Simulation summary

NaBiS2 (sodium bismuth sulfide) (I4_1/amd, no. 141) was studied in HSE06+D3, where its computed minimum vertical gap between the valence and conduction bands equals 1.23 eV, its mass per unit volume equals 5.58 g cm⁻³ and its energy above the convex hull of competing phases equals 15 meV per atom. Experimentally, NaBiS2 (alloy, Fm-3m) has a band gap of 1.4 eV (nanostructure, optical absorption).
Cd5Cs2K3P5 (Amm2, no. 38) was studied in DFT (r2SCAN), where its net spin moment equals 0.00 μ_B/atom.
ClCu4NaO9P2 (P2_1/c, no. 14) was studied in r2SCAN+rVV10, where its largest atomic magnetic moment equals 0.69 μB, its magnetisation μ0M equals 0.00 T and its energy advantage of parallel spin alignment over the best alternative arrangement equals -9 meV per magnetic atom.
KN2NaO6 (Pc, no. 7) was studied in r2SCANh, where its computed minimum vertical gap between the valence and conduction bands equals 4.77 eV, its mass per unit volume equals 2.23 g cm⁻³ and its energy above the convex hull of competing phases equals 25 meV per atom.
Within r2SCAN+U, FeF4 (iron tetrafluoride) (I4/m, no. 87) is found to have a largest atomic magnetic moment of 3.21 μB, a magnetisation μ0M of 0.22 T and an energy advantage of parallel spin alignment over the best alternative arrangement of -1.8 meV per magnetic atom.
Within r2SCAN+rVV10, La3TiBi5 (P63/mcm) is found to have a bulk elastic modulus of 60 GPa.
Within r2SCAN+U+rVV10, Rb2CrCl4 (P21/c) is found to have a largest atomic magnetic moment of 3.44 μB, a magnetisation μ0M of 0.00 T and an energy advantage of parallel spin alignment over the best alternative arrangement of -1 meV per magnetic atom. In the lab, Rb2CrCl4 (K2NiF4 type, I4/mmm) shows an ordered moment of 3.8 μB (for Cr, 4.3 K, neutron scattering). In the lab, Rb2CrCl4 (phase not stated) shows a saturation magnetisation of 0.227 T.
B2NdO8Tc (C2, no. 5) was studied in r2SCAN+rVV10, where its V/N equals 15.3 A^3/atom.
Within DFT (r2SCAN), NaLiTa2S4 (Pnnm) is found to have a computed minimum vertical gap between the valence and conduction bands of 1.22 eV.
F6PdRb2 (Fm-3m, no. 225) was studied in hybrid DFT (HSE06), where its computed minimum vertical gap between the valence and conduction bands equals 4.78 eV, its mass per unit volume equals 3.91 g cm⁻³ and its energy above the convex hull of competing phases equals -111 meV per atom.
Within DFT (PBE), Bi3CaK2 (P6_3/mmc, no. 194) (spin-restricted) is found to have a V/N of 36.4 A^3/atom.
AgAu4CsRb4 (P4/mmm, no. 123) was studied in DFT (r2SCAN), where its mass per unit volume equals 6.33 g cm⁻³, its crystal binding energy relative to isolated atoms equals 2.25 eV atom⁻¹ and its DOS(EF) equals 0.052 per eV per atom.